{"compound": "Ga3Te4", "space_group": "C2/m", "method": "PET-OMat-S (machine-learned potential)", "mean atomic volume [Å³ per atom]": 31}
{"compound": "Fe1 Lu4 Zn3", "space_group": "P4/mmm", "method": "GGA-PBEsol", "bulk modulus B0 [GPa]": 82}
{"compound": "I5 Nb1", "space_group": "P-1", "system": "at p = 6 GPa", "method": "HSE12", "calculated lowest direct band-gap energy E_dir [eV]": 1.084}
{"compound": "Ag1 Au4 Sn3 Sr2", "space_group": "P-4m2", "system": "(001)-plane biaxial strain: +2%", "method": "r2SCAN meta-GGA", "mean atomic volume [Å³ per atom]": 25}
{"compound": "Ag3 P1 S4", "space_group": "I-42m", "system": "(001)-plane biaxial strain: -1%", "method": "PBEsol+D3", "mean atomic volume [Å³ per atom]": 20, "measured": "unstrained Ag3 P1 S4 (Pmn21): volume = 21.32 Å³/atom (diffraction)"}
{"compound": "F6 Li2 Si1", "space_group": "P321", "method": "r2SCAN meta-GGA", "crystallographic density Dx [g/cm3]": 2.986, "average nearest-neighbour interatomic distance [angstrom]": 1.751, "a [angstrom]": 8.165, "lattice constant c [angstrom]": 4.506, "avg. NN distance at the Si site (6 neighbors) [angstrom]": 1.694, "measured": "density = 2.8 g/cm³ (hexagonal), a = 8.219, c = 4.558 Å (trigonal, X-ray diffraction)"}
{"compound": "F6 Pb1 Rb1 Rh1", "space_group": "F-43m", "method": "PET-OMat-S (machine-learned potential)", "mean atomic volume [Å³ per atom]": 16}
{"compound": "Br10 Cs1 P2 Rb3", "space_group": "Pmm2", "method": "HSE06 hybrid DFT", "remark": "doubtful", "conduction-band effective mass [m₀]": 0.64}
{"compound": "B2 Mg1 S4", "space_group": "I4/m", "method": "r2SCAN meta-GGA", "conduction-band effective mass [m₀]": 0.60}
{"compound": "Ag1 Al2 Cu1 Se4", "space_group": "I-42m", "method": "r2SCAN meta-GGA", "mean atomic volume [Å³ per atom]": 23}
{"compound": "Br6 I1 K1", "space_group": "P-1", "method": "GGA-PBEsol", "calculated VBM–CBM gap [eV]": 1.7}
{"compound": "As4 Hg1 Mg1 Pb2", "space_group": "I-4", "method": "HSE06 hybrid DFT", "calculated VBM–CBM gap [eV]": 0.0}
{"compound": "Al4 Nb2 Nd1", "space_group": "I4/mmm", "method": "PBEsol+U", "electronic DOS in a window of about ±0.2 eV centered on the Fermi energy [states/eV per atom]": 4.106, "DOS spin polarization near EF [%]": 7.73, "largest on-site spin moment [Bohr magnetons]": 0.119}
{"compound": "C6 Np1", "space_group": "P4/mmm", "method": "PBEsol+SOC", "remark": "not the ground state", "electronic DOS in a window of about ±0.4 eV centered on the Fermi energy [states/eV per atom]": 0.808, "largest on-site spin moment [Bohr magnetons]": 3.183, "highest atom-resolved orbital moment mL in absolute value [Bohr magnetons]": 2.566}
{"compound": "P1 Sc5 Se4", "space_group": "I4/m", "system": "at p = 4 GPa", "method": "r2SCAN meta-GGA", "a [angstrom]": 8.506, "lattice constant c [angstrom]": 5.358, "crystallographic density Dx [g/cm3]": 4.897, "average nearest-neighbour interatomic distance [angstrom]": 2.597, "smallest first-neighbour distance of phosphorus [angstrom]": 2.507, "distance from P to its farthest first-shell neighbor [angstrom]": 2.679}
{"compound": "SrPb5Te6", "space_group": "C2/m", "method": "HSE06 hybrid DFT", "remark": "doubtful: it includes the strain energy of another functional's geometry", "formation enthalpy [eV atom⁻¹]": -0.7}
{"compound": "Ge2 O8 Si1 Zr1", "space_group": "Cmmm", "method": "LAK", "calculated lowest direct band-gap energy E_dir [eV]": 3.197}
{"compound": "Ge6Si3C", "space_group": "R3m", "method": "LAK", "electronic DOS in a window of about ±0.2 eV centered on the Fermi energy [states/eV per atom]": 0.048}
{"compound": "Fe1 Ge2 Y1 Zr1", "space_group": "C2/m", "method": "r2SCAN+rVV10", "formation enthalpy [eV atom⁻¹]": -0.6}
{"compound": "As1 Cl1 Cu2", "space_group": "P3m1", "system": "at p = 3 GPa", "method": "r2SCAN meta-GGA", "a [angstrom]": 3.326, "lattice constant c [angstrom]": 6.867, "crystallographic density Dx [g/cm3]": 5.996, "average nearest-neighbour interatomic distance [angstrom]": 2.341, "smallest first-neighbour distance of chlorine [angstrom]": 2.228, "distance from Cl to its farthest first-shell neighbor [angstrom]": 2.477}
{"compound": "Fe1 Nb2 S6", "space_group": "Cm", "system": "56% unlike-species pairs, Cm ordering", "method": "r2SCAN+D3(BJ)", "formation enthalpy [eV atom⁻¹]": -1.0}
{"compound": "Co3 W1", "space_group": "P4/mmm", "method": "GGA-PBEsol", "crystallographic density Dx [g/cm3]": 12.84, "average nearest-neighbour interatomic distance [angstrom]": 2.489, "a [angstrom]": 2.613, "lattice constant c [angstrom]": 13.67, "avg. NN distance at the W site (8 neighbors) [angstrom]": 2.609}
{"compound": "Hg1 Pb4 Te5", "space_group": "C2/m", "method": "MACE-MPA-0 (machine-learned potential)", "formation enthalpy [eV atom⁻¹]": -0.3}
{"compound": "Co1 Ir2 V1", "space_group": "Pmmn", "method": "PET-OMat-S (machine-learned potential)", "G_VRH [GPa]": 125.8, "Young's modulus (Voigt–Reuss–Hill average) [GPa]": 326.4, "Poisson's ratio (Voigt–Reuss–Hill average)": 0.297, "longitudinal wave velocity of the polycrystalline aggregate [km s⁻¹]": 5.281, "transverse elastic wave velocity in the polycrystal [km s⁻¹]": 2.836, "θD^el [K]": 399.8}
{"compound": "Mg2 S2 Te3 Zn3", "space_group": "R3m", "method": "GGA-PBEsol", "conduction-band effective mass [m₀]": 0.17}
{"compound": "MnAl2Ge", "space_group": "Cmcm", "system": "-1.5% biaxial strain in the (010) plane", "method": "PET-OMat-S (machine-learned potential)", "E_strain [meV atom⁻¹]": 4.318, "average in-plane normal stress (+ tensile, − compressive) [GPa]": -3.226}
{"compound": "Ba3V2O8", "space_group": "R-3m", "system": "-1% biaxial strain in the (0001) plane", "method": "GW (G0W0 from r2SCAN)", "calculated VBM–CBM gap [eV]": 6.3, "measured": "unstrained Ba3V2O8 (rhombohedral, R-3m): optical gap = 4.0 eV (fundamental absorption boundary, optical absorption)"}
{"compound": "Co3 Mn4 Pd1", "space_group": "P4/mmm", "method": "GGA-PBEsol", "bulk modulus B0 [GPa]": 198}
{"compound": "Na1 Se4 Ti1", "space_group": "P21/c", "system": "(010)-plane biaxial strain: +2%", "method": "DFT-LDA", "E_strain [meV atom⁻¹]": 3.634, "average in-plane normal stress (+ tensile, − compressive) [GPa]": 1.237}
{"compound": "F3 Kr1", "space_group": "P21/c", "system": "at p = 0.5 GPa", "method": "SOGGA", "calculated lowest direct band-gap energy E_dir [eV]": 2.619}
{"compound": "Cr1 N4 Ti4", "space_group": "I4/m", "system": "(001)-plane biaxial strain: +1.2%", "method": "HSE06 hybrid DFT", "calculated VBM–CBM gap [eV]": 0.0}
{"compound": "cubic double perovskite Ba2CdOsO6", "method": "AM05", "electronic DOS in a window of about ±0.2 eV centered on the Fermi energy [states/eV per atom]": 0.515, "DOS spin polarization near EF [%]": 91.31, "largest on-site spin moment [Bohr magnetons]": 1.263}